According to DFT-PBE, PdNi5Al6 in No. 12 (-0.75% biaxial strain parallel to (010)) has a density of states within about 0.4 eV of the Fermi level of 0.409 states/eV per atom. At the PET-OMAD-S (machine-learned potential) level, VPt2Si3 in No. 26 (-1.2% biaxial strain parallel to (001)) shows a volume of 13.9 Å³ per atom. At the DFT-PBE level, SnGe3C4 in C2/m shows an energy relative to the Pm order of -10.03 meV/atom. According to DFT-PBE, InGa3P3Sb in Pmm2 (-1.2% uniaxial strain along [100]) has an energy relative to the unstrained cell of 1.181 meV/atom and a uniaxial stress, positive in tension of -1.199 GPa. According to DFT-PBEsol, Cu6Al5 in No. 15 (+1% biaxial strain parallel to (001)) has a volume of 14.4 Å³ per atom. According to r2SCAN+rVV10, wurtzite aluminium nitride in No. 186 (remark: doubtful: it includes the strain energy of another functional's geometry) has a formation energy of -1.74 eV per atom. When it is measured, the formation enthalpy is -318 kJ/mol (298.15 K). At the DFT-PBE level, a sheet of Bi2Te2S (+2.4% uniaxial strain along a shortest lattice vector) shows an ionization potential of 5.52 eV. According to DFT-PBEsol, InGaN2 in No. 156 (-1.5% [11-20] uniaxial strain) has a volume of 13.3 Å³ per atom. According to PBE+D3(BJ), Be4I5Br3 in P1 (at 1.5 GPa) has a mean electron effective mass of 0.48 electron masses. At the PET-OMAD-S (machine-learned potential) level, SiGe in No. 8 shows a volume of 21.2 Å³ per atom. According to HSE06@PBE, In6PtGe2O9 in No. 225 (+0.5% biaxial strain parallel to (001)) has a calculated band gap of 2.23 eV. According to DFT-PBE, CdZnSe2 in No. 166 has a calculated band gap of 0.00 eV. When CdZnSe2 (alloy, F-43m) is measured, the band gap is 2.1 eV (experimental value quoted from Adachi's 2009 compilation). At the DFT-PBEsol level, Hf5SiN8 in No. 166 (at p = 15 GPa) shows a change in volume of -5.724 %. At the MACE-MPA-0 (machine-learned potential) level, ZnSe (zinc monoselenide) in No. 186 (at the lattice parameters of ZnS) shows a shear modulus (Hill average) of 19.79 GPa, a Young's modulus (Hill average) of 56.05 GPa, an elastic constant C11 of 137.0 GPa, an elastic constant C12 of 104.9 GPa, an elastic constant C13 of 85.25 GPa and an elastic constant C33 of 176.7 GPa. In the lab, unstrained ZnSe (F-43m) shows a shear modulus of 29.1 GPa. In the lab, unstrained ZnSe (cubic, F-43m) shows a Young's modulus of 67.2 GPa. At the AM05 level, orthorhombic TiNiSi in No. 62 shows a density of states within about 0.4 eV of the Fermi level of 0.525 states/eV per atom. At the DFT-PBEsol level, Cd2InVO6 in No. 12 (+2% strain along the [001] axis, no transverse cell relaxation) shows a mean distance to the nearest neighbour of 1.980 Å, a shortest distance from In to its first shell of neighbours of 2.164 Å and a longest distance from In to its first shell of neighbours of 2.201 Å. According to DFT-PBE, FePt3Ni2 in No. 47 (+1.5% biaxial strain parallel to (001)) has a calculated band gap of 0.00 eV. According to DFT (LDA), PtNiGeSi in P21 (-2.25% uniaxial strain along [100]) has a density of states within about 0.2 eV of the Fermi level of 0.413 states/eV per atom, an energy relative to the unstrained cell of 2.549 meV/atom and a uniaxial stress, positive in tension of -2.425 GPa. At the DFT (LDA) level, In8P3As5 in Pm (Pm order with 33% unlike pairs) shows a calculated band gap of 0.00 eV. At the non-SCC DFTB (tight binding) level, SiC in P3m1 shows a volume of 10.9 Å³ per atom. When SiC (R3m) is measured, the volume is 10.33 Å³/atom (diffraction). At the HSEsol level, Sc3AlN4 in No. 187 shows a calculated band gap of 2.08 eV. At the DFT-PBEsol level, In3Al3AsSb5 in No. 25 shows a mean electron effective mass of 0.04 electron masses. According to PET-OMAD-S+D3(BJ) (machine-learned potential), Bi2Te3 (dibismuth tritelluride) in No. 166 (-1.6% biaxial strain parallel to (0001)) has a volume of 31.1 Å³ per atom. As measured, unstrained Bi2Te3 (R-3m) has a volume of 33.95 Å³/atom (diffraction). At the GFN1-xTB (tight binding) level, GeSi9 in I-4m2 (remark: doubtful) shows a mean electron effective mass of 0.35 electron masses. At the DFT-PBE level, hexagonal tungsten monocarbide in No. 187 (-3% biaxial strain parallel to (0001)) shows a strain normal to the (0001) plane of 1.156 %. According to PBE+D3(BJ), MoSSe in No. 8 has a volume of 18.5 Å³ per atom. According to DFT-PBE, PtNi4 in No. 166 has a volume of 12.2 Å³ per atom. At the DFT (r2SCAN) level, PbZrO3 in Amm2 (+1% uniaxial strain along [010]) shows a mean electron effective mass of 0.36 electron masses. At the r2SCAN+rVV10 level, InAlO3 in No. 221 shows a Poisson's ratio (Hill average) of 0.284, a longitudinal speed of sound in a polycrystal of 7.388 km/s, a transverse speed of sound in a polycrystal of 4.058 km/s and an elastic Debye temperature of 629.8 K. At the PBE0@PBE level, BaPbZr2O6 in No. 25 (-1.6% [001] uniaxial strain) shows a calculated smallest direct gap of 5.560 eV. At the DFT-PBEsol level, HfZrTiN3 in No. 44 (+0.75% biaxial strain parallel to (001)) shows a density of states within about 0.2 eV of the Fermi level of 0.381 states/eV per atom, an energy relative to the unstrained cell of 1.941 meV/atom and a mean in-plane stress, positive in tension of 4.005 GPa. According to DFT-PBEsol, MoSi in No. 198 has a formation energy of -0.43 eV per atom.